Formula  Symmetry  Case  Method  Result  measured
CaCu4In  F-43m  -  vdW-DF-C09  electronic density of states near the Fermi level (within about 0.2 eV) 0.469 states/eV per atom  -
WMoSn  I4/mmm  at 1.5 GPa  DFT-PBEsol  electronic density of states near the Fermi level (within about 0.2 eV) 0.334 states/eV per atom  -
trinickel silicide (Ni3Si)  Pm-3m, cubic  +6.75% shear, axes [110] and [001]  HSE12s  electronic density of states near the Fermi level (within about 0.2 eV) 0.373 states/eV per atom; average electron speed at the Fermi level 2.135 10⁵ m/s; total energy per atom referenced to zero strain 18.97 meV per atom; τ 8.601 GPa  -
CrB-type YGe  -  -  MS0  electronic density of states near the Fermi level (within about 0.2 eV) 0.468 states/eV per atom; average electron speed at the Fermi level 4.890 10⁵ m/s  -
NbVTa2  Fm-3m, cubic  lattice parameters set to NbVMo2 values  OFR2  electronic density of states near the Fermi level (within about 0.2 eV) 1.389 states/eV per atom; average electron speed at the Fermi level 4.969 10⁵ m/s  -
WMoPt2  Pmmm  -  HISS  electronic density of states near the Fermi level (within about 0.2 eV) 0.524 states/eV per atom; average electron speed at the Fermi level 5.065 10⁵ m/s; shear modulus (VRH average) 173.0 GPa; Hill-averaged Young's modulus 442.9 GPa; ν_H 0.280; longitudinal sound velocity v_l (polycrystalline) 5.507 km s⁻¹  -
Ta4C3Si  Pmm2, orthorhombic  -  MS-PBEl  electronic density of states near the Fermi level (within about 0.2 eV) 0.283 states/eV per atom  -
SnGeSi  C2/m, monoclinic  (100) in-plane biaxial strain of -2.4%  BEEF-vdW  electronic density of states near the Fermi level (within about 0.2 eV) 0.040 states/eV per atom; total energy per atom referenced to zero strain 12.44 meV per atom; mean biaxial stress (tension positive) -3.146 GPa  -
RuPt  P-6m2, hexagonal  -  DFT-PBEsol  electronic density of states near the Fermi level (within about 0.2 eV) 1.362 states/eV per atom; average electron speed at the Fermi level 3.696 10⁵ m/s; direction-averaged Drude plasma frequency 6.798 eV; Drude ħω_p (ab-plane component) 6.876 eV; c-axis Drude plasma frequency 6.638 eV; orientationally averaged ρλ figure of merit 5.095 10⁻¹⁶ Ω m²  -
ErMn2Si2  I4/mmm, tetragonal  -  MVS  electronic density of states near the Fermi level (within about 0.2 eV) 1.395 states/eV per atom; spin polarization ratio near the Fermi energy -53.09 %; maximum local spin moment 3.323 Bohr magnetons  ordered moment 8.9 μB (for Er, 1.8 K, neutron powder diffraction)
Mg4CuGa  I422, tetragonal  -  MS-B86bl  electronic density of states near the Fermi level (within about 0.2 eV) 0.386 states/eV per atom  -
La2PdZnAs2O2  P-4m2, tetragonal  uniaxial strain ∥ [100]: -0.8%  hybrid DFT (HSE06)  electronic density of states near the Fermi level (within about 0.2 eV) 0.333 states/eV per atom; total energy per atom referenced to zero strain 0.392 meV per atom; tension-positive uniaxial stress -0.873 GPa  -
CuHfN2  P3m1, trigonal  -  DFT (r2SCAN)  electronic density of states near the Fermi level (within about 0.2 eV) 0.877 states/eV per atom; average electron speed at the Fermi level 2.504 10⁵ m/s  -
Ti2WAl3  P-3m1, trigonal  -  DFT (LDA)  electronic density of states near the Fermi level (within about 0.2 eV) 0.342 states/eV per atom  -
NiMoO3  R-3, rhombohedral  (0001) in-plane biaxial strain of -2%  r²SCAN+rVV10  electronic density of states near the Fermi level (within about 0.2 eV) 0.269 states/eV per atom; spin polarization ratio near the Fermi energy 78.09 %; maximum local spin moment 1.460 Bohr magnetons; total energy per atom referenced to zero strain 8.511 meV per atom; mean biaxial stress (tension positive) -7.067 GPa  -
NbRuIrCo  Pmmm, orthorhombic  under 4.5 GPa  DFT (LDA)  electronic density of states near the Fermi level (within about 0.2 eV) 0.853 states/eV per atom; average electron speed at the Fermi level 4.120 10⁵ m/s  -